DFT results

PW91 run on PbSnTe2 (110) (P4/mmm), film 9.7 angstroms in thickness finished: E_vac − E_CBM = 3.9 eV
GGA-PBEsol run on KHS (P21/m), (110) surface, 9.5 Å film finished: E_vac − E_CBM = 1.4 eV
HSE run on Ge2Si (100) (Pmn21), 6.0 Å thick hydrogen-passivated film finished: E_vac − E_CBM = 2.9 eV
TPSS run on orthorhombic perovskite strontium zirconium oxide (001) (Pnma), film 8.6 angstroms in thickness finished: E_vac − E_CBM = 2.0 eV
GGA-PBE run on PbFCl-type zirconium oxide sulfide (100), film 3.6 angstroms in thickness finished: E_vac − E_CBM = 4.4 eV
HSE06@PBE run on lanthanum yttriate (11-20) (P3m1), film 5.7 angstroms in thickness finished: E_vac − E_CBM = 1.2 eV
HSE06@PBE run on wurtzite cadmium(II) telluride (11-20), film 13.8 angstroms in thickness finished: E_vac − E_CBM = 3.7 eV; vs observed: CdTe (F-43m): electron affinity = 4.28 eV
LDA run on MnBi2Se2Te2 (R-3m), freestanding sheet, 1 ML finished: E_vac − E_CBM = 4.6 eV